β-SrCN2 [R-3m] (at 4 GPa) was studied in DFT (PBEsol), where its theoretical electronic band gap equals 3.3 eV.
Within HSE06 hybrid DFT, CdO [I4/m] (+2.4% uniaxial strain along [100]) is found to have an average volume per atom of 19 Å3/atom. In the lab, unstrained CdO (Fm-3m) shows a volume of 12.95 Å³/atom (diffraction).
Within DFT (PBEsol), Ag1 Li1 Te1 [Cmme, #67] is found to have a heat of formation of -0.4 eV/atom.
Within HISS, CuAl2-type RhZr2 is found to have an average volume per atom of 20 Å3/atom.